Crystal & Space group & System & Functional & Remark & Result & measured \\
\hline
AlBP$_2$ & Cm & - & DFT-PBE & - & volume 16 Å³ per atom & - \\
ZrNbZn2 & Amm2 & (010) surface, 9.5 Å film & DFT-PBE & - & theoretical band gap 0.0 eV & - \\
GaSe & - & Te substituting for Se in a sheet, 1 in 18 & DFT-r2SCAN & - & lattice constant a 3.786 Å; height between the outermost atoms 5.008 Å; mean distance from the doped site to its 3 nearest neighbours 2.635 Å; change in area per atom 0.923 % & - \\
SiSn & Pmma & (001) surface, 18.1 Å film, hydrogen-capped & DFT-PBEsol & - & work function 4.2 eV & - \\
(11$\bar{2}$0)-oriented InBAs$_2$ surface & R3m & 3.8 Å film & DFT (LDA) & - & mean distance to the nearest neighbour 2.132 Å; distance between the film's outermost nuclei 2.830 Å; shortest distance between two atoms 1.967 Å & - \\
SrTiO$_3$ & P4mm & - & rigid-ion Morse (force field) & doubtful & volume 12 Å³ per atom & SrTiO3 (Pm-3m): volume = 11.91 Å³/atom (diffraction) \\
(100)-oriented gamma-P$_3$N$_5$ surface & - & 5.2 Å film & DFT-PBEsol & - & ionization potential 5.7 eV & - \\
In$_8$Al$_4$P$_{10}$SbAs & Cm & - & DFT-PBEsol & - & density 4.336 g/cm³; mean distance to the nearest neighbour 2.457 Å; lattice constant a 14.25 Å; lattice constant b 8.204 Å; lattice constant c 12.31 Å; β of the conventional cell 125.3 ° & - \\
(100)-oriented Ge$_3$Si surface & P$\bar{4}$m2 & 13.9 Å film, hydrogen-capped & HSE03 & - & theoretical smallest direct gap 1.329 eV & - \\
ZrTaB4 & P6/mmm & Mo substituting for Zr, 1 in 4 & DFT-PBEsol & - & lattice constant a 3.105 Å; lattice constant c 6.718 Å; mean distance from the doped site to its 12 nearest neighbours 2.479 Å; change in volume per atom -1.829 % & - \\
BaSrPI & R3m & neutral Sr-on-Ba antisite, 28-atom cell & DFT-PBE & - & theoretical widest gap near the Fermi level 1.449 eV; theoretical gap between filled and empty levels 1.449 eV & - \\
GeSi$_5$N$_8$ & I$\bar{4}$ & neutral N vacancy (next to 3 Si), 28-atom cell, from the pure elements & DFT-PBE & - & formation energy 5.0 eV & - \\
MoCo & - & slab cut parallel to the (101) plane, about 8 Å thick ({111} on the underlying cubic axes), with Ni for the outermost Co & DFT-PBE & - & work function 4.9 eV & - \\
ZrTiN2 & R-3m & - & PET-MAD-S 1.6 (machine-learned potential) & - & formation energy -1.9 eV per atom & - \\
WMoS2Se2 & P3m1 & Te substituting for S (next to 3 W), 1 in 8 & PBE+D3(BJ) & - & lattice constant a 3.233 Å; lattice constant c 12.64 Å; mean distance from the doped site to its 3 nearest neighbours 2.702 Å; change in volume per atom 3.095 % & - \\
Mo$_2$Se$_3$Te & Cm & 2D sheet, 2 layers & HSE06@PBE & doubtful & electron affinity 3.3 eV & - \\
WTe$_2$ & - & neutral W vacancy in a sheet, 36-atom cell, Te-rich & DFT (LDA) & doubtful: it includes the strain energy of another functional's geometry & formation energy 3.4 eV & - \\
Al$_2$O$_3$ & R$\bar{3}$ & - & HSE06@PBE & - & theoretical smallest direct gap 7.489 eV & Al2O3 (α, R-3c): band gap = 8.7 eV (single crystal) \\
MnFe$_2$Pd$_4$Ni$_5$ & Pmm2 & Co replacing Ni (next to 4 Fe, 4 Ni and 4 Pd), 20% Co & DFT-PBEsol & - & density of states within about 0.4 eV of the Fermi level 0.832 states/eV per atom; spin polarisation near the Fermi level -40.76 %; net spin moment of the cell 15.18 μB; largest spin moment on one atom 3.418 μB & - \\
(0001)-oriented NaMo$_3$Se$_3$ surface & P6$_3$/m & 4.5 Å film & DFT-PBE & - & ionization potential 4.3 eV & - \\
Ga4Al3N4P3 & Cm & - & DFT-PBEsol & - & lattice constant a 11.35 Å; lattice constant b 3.446 Å; lattice constant c 10.31 Å; β of the conventional cell 94.99 ° & - \\
MgZnCl$_4$ & C2/m & - & PET-OMAD-S+D3(BJ) (machine-learned potential) & - & lowest optical phonon at the zone centre (negative if imaginary) 89.33 cm⁻¹ & - \\
NbTiO$_4$ & Cm & - & DFT-PBEsol & - & theoretical band gap 0.0 eV & - \\
Mg2AgCuSb2 & R3m & neutral Li interstitial, 24-atom cell, from the pure elements & PBE+D3 & doubtful: it includes the strain energy of another functional's geometry & formation energy -0.2 eV & - \\
PdPtCl$_4$ & Pc & 2D sheet, 2 layers & DFT (LDA) & doubtful: it includes the strain energy of another functional's geometry & cleavage energy 0.2 J/m² & - \\
(11$\bar{2}$0)-oriented Al$_3$BAs$_4$ surface & R3m & 5.8 Å film & DFT (LDA) & - & work function 4.8 eV & - \\
monoclinic Fe3Se4 & C2/m & - & DFT-PBE & - & density of states within about 0.2 eV of the Fermi level 0.846 states/eV per atom; spin polarisation near the Fermi level -43.63 %; largest spin moment on one atom 1.781 μB & ordered moment = 2.89 μB (monoclinic Cr3S4 type, powder, for Fe, 4.2 K, neutron diffraction) \\
3R-CuRhO$_2$ & - & Pb replacing Rh, 1 in 7 & DFT (LDA) & doubtful & net spin moment of the cell 0.373 μB; largest spin moment on one atom 0.027 μB & - \\
Cd$_4$S$_2$SeTe & R3m & - & DFT-PBEsol & - & lattice constant a 4.280 Å; lattice constant c 42.12 Å & - \\
Hf$_8$C$_5$ & R$\bar{3}$m & - & MACE-MPA-0 (machine-learned potential) & - & shear modulus (Hill average) 96.22 GPa; Young's modulus (Hill average) 246.4 GPa; elastic constant C11 346.1 GPa; elastic constant C12 119.8 GPa; elastic constant C13 109.7 GPa; elastic constant C33 313.9 GPa & - \\
(110)-oriented zinc blende GaN surface & - & 6.4 Å film & DFT-PBEsol & - & ionization potential 5.8 eV & GaN (P63mc): ionisation energy = 7.5 eV (p-type; sum of electron affinity and band gap) \\
(001)-oriented WMo$_2$Si$_6$ surface & C222 & 13.2 Å film & DFT (LDA) & doubtful: it includes the strain energy of another functional's geometry & surface energy 2.3 J/m² & - \\